Computed values

Formula  Symmetry  System  Functional  Result  experiment
monoclinic ZrCl$_{4}$  P2/c  uniaxially strained by +2.4% along [100]  LDA  volume 25.1 Å3/atom  unstrained ZrCl4 (P2/c): volume = 27.82 Å³/atom (diffraction)
orthorhombic TiVGe$_{4}$  F222  -  r2SCAN  lattice parameter along the a axis 4.925 angstrom; b lattice parameter 8.507 angstrom; unit-cell edge length c 8.659 angstrom; crystallographic density D$_{x}$ 7.128 g/cm3; mean distance to the closest neighbouring atom 2.588 angstrom; shortest center-to-vertex distance in the V coordination polyhedron 2.593 angstrom  -
trigonal HfTa$_{5}$N$_{6}$  P$\bar{3}$1m  lattice parameters set to Ta$_{5}$MoN$_{6}$ values  PBE  mean distance to the closest neighbouring atom 2.225 angstrom; ⟨d⟩ from the Hf site to its 6 NNs 2.251 angstrom  -
orthorhombic V$_{3}$Mn  Cmmm  uniaxially strained by +1.2% along [001]  PBE  volume 12.7 Å3/atom  -